Simulation summary

AgBaPO₄ in I-4 / PBEsol / lowest zone-center optical phonon frequency (negative if imaginary): -37.84 cm^-1 / strong-absorption onset (α = 10 μm⁻¹): 5.471 eV / reflectivity R(λ = 589 nm): 8.110 % / 589 nm refractive index: 1.796 / 589 nm extinction coefficient: 0.000 / 193 nm refractive index: 2.065
Ta₂Lu₃Y₃O₁₄ in C2 / PBEsol / formation enthalpy: -3.49 eV/atom
InNi₂U in Fm-3m, +1.2% biaxial strain in the (001) plane / PBEsol / lowest zone-center optical phonon frequency (negative if imaginary): -44.22 cm^-1
Cs3NaS4 in Immm / PBEsol+D3(BJ) / volume: 31.8 Å³/atom
Mo₂Y₂O₇ in Fd-3m / r²SCAN / volume: 12.3 Å³/atom; vs expt.: volume 12.17 Å³/atom (diffraction)
tetragonal CHN, at 0.5 GPa / HSE06+D3 / c-axis length: 4.233 angstrom / volumetric mass density: 1.155 g cm⁻³ / mean nearest-neighbour distance: 1.105 angstrom / shortest C–neighbor distance in the first coordination shell: 1.083 angstrom / d_max from C to its first coordination shell: 1.149 angstrom / ΔV/V0: -6.625 %; vs expt.: CHN (tetragonal, I4mm) at ambient pressure: c = 4.34 Å (193 K)
Bi₅InCa₂ in I4/mmm / r²SCAN / lowest zone-center optical phonon frequency (negative if imaginary): 30.05 cm^-1
Ta3W2Nb3 in Imm2 / r²SCAN / volume: 17.4 Å³/atom
MnRhCoSi in F-43m, -1% biaxial strain in the (001) plane / TM / magnetization M: 1.25 μ_B/atom
AlFe₂Ti in P4/mmm, -0.75% biaxial strain in the (100) plane / PBEsol (remark: without LO-TO splitting) / top zone-centre optical mode: 377 cm^-1
AlGa₂B₂N₅ in R3m, at 3 GPa / vdW-DF3-opt2 / directionally averaged hole effective mass (harmonic mean): 0.712 m0
SnGeSe₂ in Pmmm / optB88-vdW (remark: doubtful: it includes the strain energy of another functional's geometry) / E − E(C2/m ordering): 16.97 meV per atom
Al₆In₂Sb₅As₃ in P3m1, -1.5% biaxial strain in the (0001) plane, other dimensions held / PBEsol / calculated energy gap: 0.00 eV
Co₂MoTi₃Si₂Ge in Ima2 / PBEsol / mean density of states in a window of roughly ±0.4 eV centred on EF: 0.576 states/eV per atom / E − E(Pm ordering): 1.974 meV per atom
MoNb₄Zr₄ in I4/mmm / PET-OMat-S (machine-learned potential) (remark: without LO-TO splitting) / top zone-centre optical mode: 196 cm^-1
RhOsLa₂Si₄ in Amm2 / PET-OMAD-S (machine-learned potential) (remark: without LO-TO splitting) / top zone-centre optical mode: 397 cm^-1